{"compound": "Pt4Ge", "space_group": "P4/mbm, tetragonal", "method": "DFT-PBEsol", "volume [Å³/atom]": 15.0}
{"compound": "BaZnSb2O5", "space_group": "P21/c, monoclinic", "method": "DFT (r2SCAN)", "magnetic moment [μB/atom]": 0.00}
{"compound": "Ag3VO4", "space_group": "C2/c", "method": "DFT (r2SCAN)", "magnetic moment [μB/atom]": 0.00}
{"compound": "Na5RuO4", "space_group": "C2/m, monoclinic", "method": "DFT (r2SCAN)", "bulk modulus [GPa]": 60}
{"compound": "scandium sesquisulfide", "space_group": "R-3, rhombohedral", "system": "compare: structure", "method": "RPBE against the same structure relaxed again", "energy in RPBE above the lower structure in its try's report [meV per atom]": 17}
{"compound": "MnFeAl2", "space_group": "P4/mmm, tetragonal", "system": "no spin", "method": "DFT (r2SCAN)", "volume [Å³/atom]": 11.8}
{"compound": "CsAgSn2", "space_group": "Fd-3m, cubic", "system": "(110)-oriented surface", "method": "DFT (r2SCAN)", "work function [eV]": 2.38}
{"compound": "MgGeN2", "space_group": "R-3m", "method": "DFT (r2SCAN)", "formation energy [eV/atom]": -0.48}
{"compound": "LiFe3PdGa3Al2", "space_group": "P4/nmm, tetragonal", "method": "DFT-PBEsol", "volume [Å³/atom]": 12.5}
{"compound": "Be7B2C3", "space_group": "P63mc, hexagonal", "method": "r2SCANh", "formation energy [eV/atom]": -0.11}
{"compound": "SrMnN2", "space_group": "P21, monoclinic", "method": "DFT (r2SCAN)", "remark": "the magnetic order is undecided", "largest atomic moment [μB]": 2.88, "magnetisation [T]": 0.00}
{"compound": "CoSn", "space_group": "R-3m, rhombohedral", "system": "double counting: fixed, bands: pbesol, kelvin: 600", "experimental value": "CoSn (P6/mmm): band gap = 0 eV (metallic, no gap)", "method": "PBEsol+DMFT at 600 K with a fixed double counting, paramagnetic", "paramagnet's gap by DMFT [eV]": 0.0, "mass enhancement by DMFT": 1.82, "electronic heat capacity coefficient γ by DMFT, per formula unit [mJ/(mol K²)]": 14.8, "paramagnet's largest lasting local moment along one axis by DMFT [μB]": 0.53, "largest instantaneous local moment along one axis by DMFT [μB]": 1.50}
{"compound": "Fr2Nd2MgCdPo6", "space_group": "P3m1", "system": "(0001) surface", "method": "r2SCAN+rVV10", "surface energy [J/m2]": 0.40}
{"compound": "VBN2", "space_group": "R3m, rhombohedral", "system": "(10-11)-oriented surface", "method": "DFT (r2SCAN)", "remark": "may be polar", "surface energy [J/m2]": 1.71}
{"compound": "BiBeRuO5", "space_group": "P-1", "method": "DFT (r2SCAN)", "largest atomic moment [μB]": 1.31, "magnetisation [T]": 0.00, "lead of parallel spins over the best other order [meV per magnetic atom]": -159}
{"compound": "Lu2MgTaO5N", "space_group": "Pc, monoclinic", "method": "r2SCANh", "volume [Å³/atom]": 11.6}
{"compound": "TiNi3", "space_group": "R-3m, rhombohedral", "experimental value": "TiNi3 (P63/mmc): volume = 11.67 Å³/atom (diffraction)", "method": "DFT (r2SCAN)", "volume [Å³/atom]": 11.4}
{"compound": "PdTe4", "space_group": "P-3m1", "method": "r2SCAN+rVV10", "volume [Å³/atom]": 27.2}
{"compound": "chlorine cyanide", "space_group": "Pmmn, orthorhombic", "method": "DFT (r2SCAN)", "density [g/cm³]": 1.62, "energy above competing phases [meV/atom]": 453, "cohesive energy [eV/atom]": 4.22}
{"compound": "In2MoO5", "space_group": "C2/c, monoclinic", "method": "r2SCAN+U", "remark": "the magnetic order is undecided", "magnetic moment [μB/atom]": 0.25}
{"compound": "diindium tritelluride", "space_group": "P61, hexagonal", "method": "r2SCAN+rVV10", "bulk modulus [GPa]": 24}
{"compound": "Mn4O5(OH)3", "space_group": "P1, triclinic", "method": "r2SCAN+U", "density [g/cm³]": 4.50, "energy above competing phases [meV/atom]": 21}
{"compound": "Ba2Sn2Te", "space_group": "R-3m, rhombohedral", "method": "the RPA on formation and cohesion (on r2SCAN's orbitals)", "remark": "from white Sn", "formation energy by the RPA [eV per atom]": -1.25}
{"compound": "YGaO2", "space_group": "P3m1, trigonal", "method": "DFT (r2SCAN)", "density [g/cm³]": 5.54, "energy above competing phases [meV/atom]": 89, "cohesive energy [eV/atom]": 5.95, "states at Fermi level [per eV per atom]": 0.07}
{"compound": "Rb8Ag2WS8", "space_group": "C2, monoclinic", "system": "(110)-oriented surface", "method": "DFT (r2SCAN)", "remark": "may be polar", "surface energy [J/m2]": 0.20}
{"compound": "Mn4Sn", "space_group": "I4/m, tetragonal", "method": "DFT (r2SCAN)", "formation energy [eV/atom]": -0.05}
{"compound": "Cu3MgSi4O12", "space_group": "Pmna, orthorhombic", "system": "double counting: following, bands: r2scan, kelvin: 600", "method": "r2SCAN+DMFT at 600 K", "magnetic ions' share of the states at the poorer edge of the gap by DMFT, taken as 0 if there is no gap or a wide band sets it [%]": 45}
{"compound": "YHfGe2N5", "space_group": "P-1, triclinic", "method": "DFT (r2SCAN)", "calculated band gap [eV]": 2.68}
{"compound": "VPO5", "space_group": "P3m1", "system": "no spin", "experimental value": "VPO5 (Pnma): volume = 11.87 Å³/atom (diffraction)", "method": "DFT (r2SCAN)", "volume [Å³/atom]": 14.6}
{"compound": "La2YB3N6", "space_group": "P-1, triclinic", "method": "hybrid DFT (HSE06)", "calculated least direct gap [eV]": 3.45}
{"compound": "Co2Si", "space_group": "Pnma", "system": "compare: mixture", "method": "RPBE against the same mixture relaxed again", "energy in RPBE above the mixture of its competing phases [meV per atom]": -61}
{"compound": "CsKSe", "space_group": "Pnma", "method": "DFT (r2SCAN)", "bulk modulus [GPa]": 17}